First-principles data

DFT (PBEsol) gives tetragonal TaSiAs in P4/nmm a volume of 15.8 Å^3/atom. As measured, it has a volume of 16.03 Å³/atom (diffraction). PET-MAD-S 1.6 (machine-learned potential) gives matlockite-type BaFI (-0.75% uniaxial strain along [110]) a volume of 29.2 Å^3/atom. Measurements on unstrained BaFI (P4/nmm) find a volume of 28.74 Å³/atom (diffraction). DFT (PBEsol) predicts that monoclinic Al3PAsSb in Cm (+1.5% biaxial strain in the (001) plane) has a volume of 24.4 Å^3/atom. SevenNet-l3i5 (machine-learned potential) predicts that monoclinic InGaAl2N4 in Cm (+2.4% uniaxial strain along [010]) has a volume of 12.3 Å^3/atom. r2SCAN meta-GGA predicts that hexagonal lithium zinc antimonide (at 3 GPa) has a volume of 19.2 Å^3/atom. DFT (PBE) gives LaTiTaO6 in P312 a volume of 13.8 Å^3/atom. SevenNet-l3i5 (machine-learned potential) predicts that monoclinic Cd2Mg2S3Se in Cm has a volume of 25.6 Å^3/atom. DFT (PBE) gives sinoite (disilicon dinitride oxide) (at 10 GPa) a volume of 11.1 Å^3/atom. Measurements on Si2N2O (Cmc21) at ambient pressure find a volume of 11.82 Å³/atom (diffraction).